Benchmark for LiSrP3O9 (P-1)

### Volume
| source | value | notes |
|---|---|---|
| r²SCAN+rVV10 | 12.18 Å³/atom | calculated |
| r2SCAN | 12.5 Å³/atom | calculated |
| expt. | 12.39 Å³/atom | 296 K, diffraction |